Computed values

[r2SCAN meta-GGA] RbY2InS4 (P-6m2) (remark: without LO-TO splitting): highest-frequency Γ mode without LO–TO splitting = 311 cm⁻¹
[DFT (PBEsol)] In2BiSbSe4 (P2/m, no. 10), -0.8% equibiaxial strain in (001) (remark: without LO-TO splitting): highest-frequency Γ mode without LO–TO splitting = 137 cm⁻¹
[vdW-DF2] MgZn3Se2Te2 (P3m1), -2.4% biaxial strain in the (0001) plane (remark: without LO-TO splitting): highest-frequency Γ mode without LO–TO splitting = 284 cm⁻¹
[GFN1-xTB (tight binding)] InGa3P2As2 (R3m, no. 160), strained +1.12% in shear between [0001] and [1-100] (remark: without LO-TO splitting): highest-frequency Γ mode without LO–TO splitting = 342 cm⁻¹
[DFT-LDA] ZnCd3STe3 (P3m1, no. 156) (remark: without LO-TO splitting): highest-frequency Γ mode without LO–TO splitting = 281 cm⁻¹
[DFT (PBEsol)] ordered Sn0.5Ge0.5Se2 (Cmmm, no. 65) (remark: without LO-TO splitting): highest-frequency Γ mode without LO–TO splitting = 213 cm⁻¹
[HSE06 hybrid DFT] MoAuZn (P4mm, no. 99) (remark: without LO-TO splitting): highest-frequency Γ mode without LO–TO splitting = 222 cm⁻¹
[DFT (PBEsol)] TiNb4AlC2 (P-6m2, no. 187) (remark: without LO-TO splitting): highest-frequency Γ mode without LO–TO splitting = 644 cm⁻¹
[HSE06 hybrid DFT] Cd4MgHgSe5Te (Cm, no. 8) (remark: without LO-TO splitting): highest-frequency Γ mode without LO–TO splitting = 281 cm⁻¹
[DFT (PBEsol)] Cu2TlAlOSe3 (P1, no. 1) (remark: without LO-TO splitting): highest-frequency Γ mode without LO–TO splitting = 658 cm⁻¹
[DFT-LDA] NaKPdC2 (P3m1, no. 156) (remark: without LO-TO splitting): highest-frequency Γ mode without LO–TO splitting = 1866 cm⁻¹
[DFT (PBEsol)] Pd6Ge2Si (P-62m, no. 189) (remark: without LO-TO splitting): highest-frequency Γ mode without LO–TO splitting = 366 cm⁻¹
[HSE06 hybrid DFT] Y2Ni2Ga (Immm, no. 71), -0.75% equibiaxial strain in (001) (remark: without LO-TO splitting): highest-frequency Γ mode without LO–TO splitting = 210 cm⁻¹
[vdW-DF2] Pd2PtSn (P4/mmm, no. 123), -1.5% equibiaxial strain in (001) (remark: without LO-TO splitting): highest-frequency Γ mode without LO–TO splitting = 159 cm⁻¹
[r2SCAN meta-GGA] CuPt3 (Pmmm) (remark: without LO-TO splitting): highest-frequency Γ mode without LO–TO splitting = 193 cm⁻¹
[r2SCAN meta-GGA] wurtzite CdTe (P63mc), at 4 GPa (remark: without LO-TO splitting): highest-frequency Γ mode without LO–TO splitting = 165 cm⁻¹ [experiment: CdTe (F-43m) at ambient pressure: highest zone-centre phonon 141 cm⁻¹ (Raman scattering)]